Task: estimate the PBEsol result for NiAs-type AlP.
Answer: softest optical mode frequency at q = 0 (negative if unstable) 188.3 cm^-1

Q: What does PBEsol give for trigonal Te [P3_121] (remark: doubtful)?
A: The G_H is 28.67 GPa, the VRH Young's modulus is 71.98 GPa, the C11 is 73.70 GPa, the C12 is 20.11 GPa, the C13 is 44.32 GPa and the C33 is 97.03 GPa.
In the lab, Te (P3121) shows a shear modulus of 16.7 GPa (A8), a Young's modulus of 41 GPa, a C11 of 32.7 GPa (trigonal, single crystal), a C12 of 8.6 GPa (trigonal, single crystal), a C13 of 26 GPa and a C33 of 71.7 GPa (single crystal).

Task: estimate the LDA result for perovskite CaPdH3 [Pm-3m].
Answer: DOS near E_F (about ±0.2 eV) 0.138 states/eV per atom

Task: estimate the EAM (force field) result for A15 Mo3Pt [Pm-3n] (-2.4% uniaxial strain along [111]).
Answer: V/N 16 Å^3/atom
Measurements on unstrained Mo3Pt (Pm-3n) find a volume of 15.50 Å³/atom (diffraction).

Task: estimate the AM05 result for tetragonal SrMgTe2 [P4/mmm] (remark: without LO-TO splitting).
Answer: ω_max(Γ) 164 cm^-1

Q: What does PET-OMat-S (machine-learned potential) give for tetragonal Zr2Ni [I4/mcm] (+1.2% biaxial strain in the (001) plane)?
A: The V/N is 19 Å^3/atom.
When unstrained Zr2Ni (I4/mcm) is measured, the volume is 18.32 Å³/atom (diffraction).

Task: estimate the PBE result for trigonal Pb2MgS3 [P-3m1].
Answer: V/N 24 Å^3/atom

Task: estimate the PBEsol result for trigonal HfTi3Nb2N6 [P3m1] (at 6 GPa).
Answer: lattice constant a 3.024 Å, c-axis length 14.97 Å, mass per unit volume 8.292 g/cc, mean NN distance 2.134 Å, distance from hafnium to the closest atom in its first coordination shell 2.179 Å and distance from hafnium to the furthest atom in its first coordination sphere 2.192 Å

Q: What does vdW-DF2 give for hexagonal NbMoPt6 [P-6m2]?
A: The DOS near E_F (about ±0.2 eV) is 0.592 states/eV per atom.

Q: What does HSE06@PBE give for monoclinic GeSi2 [C2/m] (+3% uniaxial strain along [100])?
A: The computed minimum direct energy gap is 0.806 eV.

Task: estimate the PET-OMat-S (machine-learned potential) result for orthorhombic GaB3P4 [Amm2] (Imm2 order).
Answer: energy relative to the P-43m ordering 4.213 meV/atom

Q: What does r2SCAN give for rhombohedral InAlS3 [R-3]?
A: The m_h* (harmonic average over directions) is 0.702 m_e.